Calculated properties

DFT-PBEsol gives TlSb(BO3)2 [#148] a mean atomic volume of 13 Å³ per atom.
vdW-DF-cx gives SmSI [R-3m] a mean atomic volume of 32 Å³ per atom. As measured, SmSI (R-3m) has a volume of 32.42 Å³/atom (diffraction).
vdW-DF-cx predicts that ScI2F [#71] has a mean atomic volume of 29 Å³ per atom.
HSE06+D3 predicts that LaBi2Te2I5 [P21/m] has a mean atomic volume of 38 Å³ per atom.
DFT-HSE06 gives AgCdBr3 [#161] a mean atomic volume of 28 Å³ per atom.
DFT-r2SCAN predicts that ReZn [#164] has a mean atomic volume of 14 Å³ per atom.
DFT-r2SCAN predicts that Rh3Pb2Se2 [#166] has a mean atomic volume of 20 Å³ per atom.
DFT-r2SCAN predicts that Al8Zr2N9 [P3m1] has a mean atomic volume of 11 Å³ per atom.